{"formula": "2H-tin disulfide", "sg": "P-3m1", "xc": "rev-vdW-DF2", "calculated maximum gap around the Fermi energy [eV]": 1.154, "calculated highest occupied to lowest unoccupied eigenvalue gap [eV]": 1.154, "measured": "band gap = 2.25 eV (2H polytype, hexagonal layered, single crystal, 300 K, FTIR optical absorption)"}
{"formula": "trigonal CoPd(10-10) surface", "sg": "P-3m1", "case": "9.1 Å thick layer", "xc": "DFT-HSE06", "work function Φ [eV]": 4.69}
{"formula": "Mg2CdZnSe4", "sg": "Cm", "xc": "HISS", "calculated lowest direct band-gap energy E_dir [eV]": 3.009, "directionally averaged hole effective mass (harmonic mean) [m_e]": 0.462}
{"formula": "tetragonal Fe2CoGe", "sg": "P4/mmm", "case": "V_{Co}^0 center, relative to the pure elements, supercell of 32 atoms", "xc": "vdW-DF2", "remark": "doubtful: it includes the strain energy of another functional's geometry", "formation energy E_f [eV]": -0.08}
{"formula": "triclinic InAl3B2P6", "sg": "P1", "xc": "vdW-DF2", "calculated maximum gap around the Fermi energy [eV]": 0.790, "calculated highest occupied to lowest unoccupied eigenvalue gap [eV]": 0.790}
{"formula": "tetragonal Y3Al2", "sg": "P4/mbm", "case": "V_{Y}^0 center (6-fold site), supercell size: 30 atoms, chemical potential limit: Y-rich", "xc": "DFT-PBEsol", "formation energy E_f [eV]": 3.26}
{"formula": "tetragonal Ir4Rh4Zn4Al3In", "sg": "P-42m", "xc": "DFT-r2SCAN", "calculated VBM–CBM gap [eV]": 0.00}
{"formula": "B2 ScIr", "sg": "Pm-3m", "case": "neutral Sc-on-Ir antisite, 32-atom cell", "xc": "BEEF-vdW", "calculated highest occupied to lowest unoccupied eigenvalue gap [eV]": 0.000}
{"formula": "rhombohedral MgScPd4Ga2", "sg": "R-3m", "xc": "r2SCAN+D3(BJ)-ATM", "density of states within about 0.4 eV of the Fermi energy [states/eV per atom]": 0.418}
{"formula": "orthorhombic Rh5In6", "sg": "Immm", "xc": "DFT-PBEsol", "bulk modulus B [GPa]": 150}
{"formula": "tetragonal In5Ga3Te8", "sg": "I4/mmm", "case": "H_{i}^0 center, relative to the pure elements, supercell of 32 atoms", "xc": "PET-OMat-S (machine-learned potential)", "formation energy E_f [eV]": 0.35}
{"formula": "cubic Pd6BBi2(111) surface", "sg": "Fm-3m", "case": "9.6 Å thick layer", "xc": "DFT-PBEsol", "specific surface energy [J/m^2]": 0.92}